r2SCAN gives rhombohedral Zn₂SiO₄ (zinc orthosilicate) [R-3] a calculated band gap of 3.49 eV. Experimentally, Zn2SiO4 (R-3) has a band gap of 5.4 eV (willemite).
r2SCAN predicts that orthorhombic BaGa₂Si₄ [Cmc2₁] has a net magnetic moment of 0.00 μB/atom.
r2SCAN predicts that cubic MnHf₂S₄ [Fd-3m] has a width of the hyperbolic range of photon energy of 0.00 eV, a chroma C* of 19, a lightness L* of 46, a redness a* of -7, a yellowness b* of -18 and a least plasma energy over polarisations of 3.13 eV.
r2SCAN+rVV10 predicts that cubic NF₃ (nitrogen(III) fluoride) [F23] has a net magnetic moment of 0.00 μB/atom.
r2SCAN predicts that trigonal GaAlN₂ [P3m1] (temperature: 300) has a lattice thermal conductivity in its best direction at 300 K by the Boltzmann equation in r2SCAN of 215.46 W/(m K), a mean lattice thermal conductivity with one isotope of each element at 300 K by the Boltzmann equation in r2SCAN of 202.39 W/(m K), a share of the heat-carrying phonons' scattering that is by four-phonon collisions at 300 K by the Boltzmann equation in r2SCAN of 2.6 %, a free path beyond which half of the heat is carried at 300 K by the Boltzmann equation in r2SCAN of 537.3 nm, a lattice thermal conductivity along a at 300 K by the Boltzmann equation in r2SCAN of 215.46 W/(m K) and a lattice thermal conductivity along b at 300 K by the Boltzmann equation in r2SCAN of 215.46 W/(m K).
r2SCAN+U gives orthorhombic CaV₂O₆ (calcium metavanadate) [Cmme] a density of 2.84 g/cm³.
r2SCAN+U gives trigonal CaMn₂O₃ [P-3m1] a shear modulus of 67 GPa and a Young's modulus of 173 GPa.
r2SCAN gives cubic CaNiH₃ [Pm-3m] a volume of 8.6 Å³/atom. Experimentally, it has a volume of 8.96 Å³/atom (diffraction).